Calculated properties

* FeCoPtNi in P4/mmm: GGA-PBE lattice constant a 3.768 Å, lattice constant c 7.020 Å
* Pt₃PdGe₂Si₂ in Pm, Al at the Si position (8-fold site), on 1 of 8 sublattice sites: GGA-PBEsol lattice constant a 5.689 Å, lattice constant b 3.603 Å, lattice constant c 6.043 Å, mean distance from the doped site to its 8 nearest neighbours 2.646 Å, change in volume per atom 0.070 %
* cubic boron arsenide in F4̄3m: r²SCAN lattice constant a 4.787 Å, density 5.192 g/cm³, mean distance to the nearest neighbour 2.073 Å, shortest distance between two atoms 2.073 Å; vs lab value: a = 4.779 Å (powder, 300 K, X-ray diffraction), density 5.22 g/cm³
* sodium zinc antimonide in P4/nmm, Ag at the Zn position, on 1 of 8 sublattice sites: r²SCAN lattice constant a 4.401 Å, lattice constant c 7.490 Å, mean distance from the doped site to its 4 nearest neighbours 2.840 Å, change in volume per atom -0.051 %
* PtCu₄, (001)-oriented slab, t_film ≈ 13 Å, surface ∥ parent {110}_cubic: GGA-PBE lattice constant a 2.704 Å, lattice constant b 3.604 Å, mean distance to the nearest neighbour 2.543 Å, height between the outermost atoms 11.74 Å
* Sn₂GeSi in R3m, Bi at the Sn position (next to 1 Ge and 3 Si), on 1 of 14 sublattice sites: GGA-PBEsol lattice constant a 4.295 Å, lattice constant c 21.18 Å, mean distance from the doped site to its 4 nearest neighbours 2.742 Å, change in volume per atom 1.597 %
* rhombohedral FeF3 in R-3c, O substituting for F, 1 in 24: r²SCAN (remark: not the ground state) lattice constant a 5.027 Å, lattice constant c 13.38 Å, mean distance from the doped site to its 2 nearest neighbours 1.789 Å, change in volume per atom -0.516 %
* argutite (germanium dioxide), F at the O position, on 1 of 16 sublattice sites: GGA-PBE lattice constant a 4.535 Å, lattice constant c 2.955 Å, mean distance from the doped site to its 3 nearest neighbours 2.104 Å, change in volume per atom 3.628 %